Q: What does PET-OMat-S (machine-learned potential) give for Pb3C2Ge (P3m1)?
A: The bulk modulus is 53 GPa.

Task: estimate the PET-MAD-S 1.6+D3(BJ) (machine-learned potential) result for Ga2AlN3 (P3m1).
Answer: bulk modulus 198 GPa

Task: estimate the MACE-MPA-0 (machine-learned potential) result for CoMnSb (I-4m2) (remark: not the ground state).
Answer: bulk modulus 116 GPa

Q: What does PBEsol give for PbSrZr2O6 (Cmmm)?
A: The bulk modulus is 159 GPa.

Q: What does PET-OMAD-S (machine-learned potential) give for Ti3NbSi2Ge2 (Pmmm)?
A: The bulk modulus is 134 GPa.

Q: What does MACE-MPA-0 (machine-learned potential) give for Pt4GeSi (C2/m) (remark: doubtful)?
A: The bulk modulus is 183 GPa.

Q: What does MACE-MPA-0 (machine-learned potential) give for Cr3Fe3Ga2C2 (P-4m2)?
A: The bulk modulus is 163 GPa.

Task: estimate the PET-MAD-S 1.6 (machine-learned potential) result for Na4BaS2Cl2 (P4/mmm).
Answer: bulk modulus 23 GPa

Q: What does MACE-MPA-0 (machine-learned potential) give for BiMn2VO7 (Cm)?
A: The bulk modulus is 93 GPa.

Task: estimate the PET-OMat-S (machine-learned potential) result for Hf3Nb3SnSb (R3).
Answer: bulk modulus 127 GPa

Q: What does MACE-MPA-0 (machine-learned potential) give for Al2AsSb (P-4m2) (in the Ga2AsSb lattice)?
A: The bulk modulus is 56 GPa.

Q: What does PBEsol give for HgZn3Se4 (P3m1)?
A: The bulk modulus is 60 GPa.

Task: estimate the LDA result for InScN2 (P4/mmm).
Answer: bulk modulus 208 GPa

Task: estimate the rigid-ion Morse (force field) result for MgSnO3 (R3m) (remark: doubtful: the cell is unstable against strain in DFT).
Answer: bulk modulus 129 GPa

Q: What does MACE-MPA-0 (machine-learned potential) give for Zr4Pt3NiGe4 (R3m)?
A: The bulk modulus is 164 GPa.

Task: estimate the SevenNet-l3i5 (machine-learned potential) result for MgSnAs2 (P3m1).
Answer: bulk modulus 44 GPa

Q: What does MACE-MPA-0 (machine-learned potential) give for ZrTaNb5N7 (Cm)?
A: The bulk modulus is 293 GPa.

Task: estimate the PET-OMat-S (machine-learned potential) result for TaW2Si6 (C222).
Answer: bulk modulus 203 GPa

Q: What does PET-OMat-S (machine-learned potential) give for CsKAu2 (P4/mmm)?
A: The bulk modulus is 12 GPa.

Q: What does SevenNet-l3i5 (machine-learned potential) give for SnSi5C4Ge2 (Cm)?
A: The bulk modulus is 106 GPa.

Task: estimate the PET-OMAD-S (machine-learned potential) result for Li3As (P63/mmc) (in the Li3Sb lattice).
Answer: bulk modulus 15 GPa

Task: estimate the MACE-MPA-0 (machine-learned potential) result for GeTiO2Te (I4mm) (remark: doubtful: it relaxed to a cell whose proportions differ from the given one's by over 8%).
Answer: bulk modulus 52 GPa

Q: What does PBE give for LiOsO3 (R-3c)?
A: The bulk modulus is 175 GPa.

Q: What does PET-OMat-S (machine-learned potential) give for WGeSi2O8 (Pmmm)?
A: The bulk modulus is 223 GPa.

Q: What does Stillinger-Weber (force field) give for ZnHgSeTe (R3m)?
A: The bulk modulus is 55 GPa.

Experiment gives CaB6 (Pm-3m) a bulk modulus of 170 GPa (powder, synchrotron XRD in a diamond anvil cell at room temperature).
Task: estimate the PBEsol result for CaB6 (Pm-3m).
Answer: bulk modulus 153 GPa

Q: What does GFN1-xTB (tight binding) give for Ga4AlP5 (Cm)?
A: The bulk modulus is 69 GPa.

Task: estimate the PET-OMat-S+D3(BJ) (machine-learned potential) result for Y2Sc3In2N7 (R3m).
Answer: bulk modulus 180 GPa

Q: What does PBE+D3(BJ) give for InGaSe2 (P63mc)?
A: The bulk modulus is 29 GPa.

Task: estimate the PBE result for B2 TiRu (Pm-3m).
Answer: bulk modulus 218 GPa

When V (Im-3m) is measured, the bulk modulus is 155 GPa (bcc, single crystal, 300 K, adiabatic).
Task: estimate the LDA result for V (Im-3m).
Answer: bulk modulus 210 GPa

Task: estimate the PBE+D3(BJ) result for Ca2BrI3 (P3m1).
Answer: bulk modulus 14 GPa